{"formula": "zincblende AlP", "case": "(001)-plane biaxial strain: -4.5%, cell clamped out of plane", "xc": "GW (G0W0 from PBE)", "calculated electronic band gap [eV]": 1.96, "measured": "unstrained AlP (zincblende, F-43m): band gap = 2.41 eV (298 K, indirect)"}
{"formula": "Li2ZrN2", "sg": "P-3m1", "xc": "HSE06@PBE", "calculated electronic band gap [eV]": 2.99}
{"formula": "cubic antiperovskite Ca3NSb", "case": "(111)-plane biaxial strain: -3%, cell clamped out of plane", "xc": "PBE0@PBE", "calculated electronic band gap [eV]": 1.83}
{"formula": "BP", "sg": "P63/mmc", "xc": "DFT-PBEsol", "calculated electronic band gap [eV]": 0.00, "measured": "BP (adamantine, F-43m): band gap = 2.0 eV (300 K)"}
{"formula": "c-BN", "case": "(001) biaxial strain, ε = +1%", "xc": "mBJ", "calculated electronic band gap [eV]": 5.53, "measured": "unstrained BN (zincblende, F-43m): band gap = 6.4 eV (300 K)"}
{"formula": "In2GaP2As", "sg": "I-4m2", "xc": "DFT-PBE", "calculated electronic band gap [eV]": 0.45}
{"formula": "rocksalt SnSb", "xc": "PBE+rVV10L", "calculated electronic band gap [eV]": 0.00, "measured": "SnSb (alloy, R-3m): band gap = 0 eV (metallic, no gap)"}
{"formula": "Ba2InVO6", "sg": "Fm-3m", "case": "at the lattice parameters of Ba2InTaO6", "xc": "HSEsol", "calculated electronic band gap [eV]": 2.87}
{"formula": "beta-HgS", "sg": "F-43m", "xc": "PBE0", "calculated electronic band gap [eV]": 0.00, "measured": "HgS (F-43m): optical gap = 0.54 eV (film, absorption edge from transmission and reflection)"}
{"formula": "defect chalcopyrite CdGa2S4", "sg": "I-4", "xc": "DFT (LDA)", "calculated electronic band gap [eV]": 2.14, "measured": "band gap = 3.44 eV (defect chalcopyrite, 298 K)"}
{"formula": "δ-TiN", "case": "(110) biaxial strain, ε = +1%", "xc": "DFT-PBEsol", "calculated electronic band gap [eV]": 0.00, "measured": "unstrained TiN (rock-salt (B1), Fm-3m): band gap = 0 eV (a metal, no gap)"}
{"formula": "chalcopyrite LiGaTe2", "sg": "I-42d", "xc": "DFT (LDA)", "calculated electronic band gap [eV]": 1.64, "measured": "band gap = 2.41 eV (chalcopyrite, single crystal, 298 K)"}